First-principles data

| crystal | space group | case | functional | volume [Å³ per atom] | observed |
|---|---|---|---|---|---|
| MgYAg2 | P63/mmc | - | MACE-MPA-0 (machine-learned potential) | 22.4 | - |
| ordered BaCaZnAs₀.₅P₀.₅Bi | Cm | under 4.5 GPa | PBEsol | 26.1 | - |
| PtS₈Sn₂Zr | P3m1 | uniaxial [11̄00] strain of +3% | r2SCAN+rVV10 | 22.1 | - |
| Ba₃FeO₉Ta₂ | P3̄m1 | - | PBEsol | 13.4 | - |
| Se₆Sn₃TaTe₂ | P6̄m2 | - | rev-vdW-DF2 | 25.4 | - |
| Ru4SiGe | Pmn21 | - | PET-OMat-S (machine-learned potential) | 13.6 | - |
| C₅Si₂Ta₂Ti | P3m1 | P3m1 configuration, 20% heteroatomic pairs | PET-OMAD-S (machine-learned potential) | 12.3 | - |
| HfO₃ | R3̄m | - | MACE-MPA-0 (machine-learned potential) | 17.4 | - |
| Ca₄NiO₆ | R3̄c | - | PET-OMAD-S (machine-learned potential) | 11.8 | - |
| Al₃B₂N₄P | I4̄m2 | - | LDA | 9.6 | - |
| OPb₂Ti₆ | P3̄m1 | - | PBEsol | 16.1 | - |
| IrPd₃Y₂ | R3̄m | - | HSE06 | 18.4 | - |
| S₂W₃ | I4/mmm | - | GFN1-xTB (tight binding) | 16.5 | - |
| Cd5Be3S7Te | Cm | -1% uniaxial strain along [010] | MACE-MPA-0 (machine-learned potential) | 22.0 | - |
| ordered PtGeTe₀.₅Se₀.₅ | P2₁ | - | PBEsol | 19.4 | - |
| RuSiTi | Pnma | uniaxial [010] strain of -2% | r²SCAN | 14.3 | unstrained RuSiTi (Ima2): volume = 14.16 Å³/atom (diffraction) |
| AgGe₂Hf | P4/nmm | - | PBEsol | 17.3 | - |
| HfMnPd | I4mm | - | r²SCAN | 16.9 | - |
| GaPd₃ | Pm3̄m | - | HSE06 | 14.7 | - |
| 3R-TaS2 | R3m | - | rev-vdW-DF2 | 19.3 | TaS2 (Fmm2): volume = 35.06 Å³/atom (diffraction) |
| AlMnPt | P6₃/mmc | - | r²SCAN | 14.9 | - |
| CdNi₇ | Fm3̄m | - | PET-OMat-S (machine-learned potential) | 11.8 | - |
| Ag₂Ta₅V | P4̄m2 | - | r²SCAN | 17.3 | - |
| C₃Ge₃Si₄ | R3m | under 3 GPa | PBEsol | 14.4 | - |
| Br₂Cl₄CsMnNa | I4̄m2 | - | r²SCAN | 28.6 | - |
| Ag₃Cu₃Ga₂ | Pmmm | - | BEEF-vdW | 15.7 | - |
| SrZnBiH | P3m1 | - | PET-OMat-S (machine-learned potential) | 23.1 | - |
| Al₂LaLiPt₂ | P3̄m1 | - | SCAN+rVV10 | 18.4 | - |
| AuBiNi₂ | F4̄3m | - | LDA | 15.7 | - |
| Ag₂S₃Si | P2₁/c | (001)-plane biaxial strain: +1% | PBEsol | 20.6 | - |
| ordered Be₂ZnSe₂.₅Te₀.₅ | P3m1 | - | PET-OMAD-S (machine-learned potential) | 19.6 | - |
| ordered Zn₀.₈Hg₀.₂Se₀.₂Te₀.₈ | P1 | (001)-plane biaxial strain: +0.8% | r²SCAN | 28.8 | - |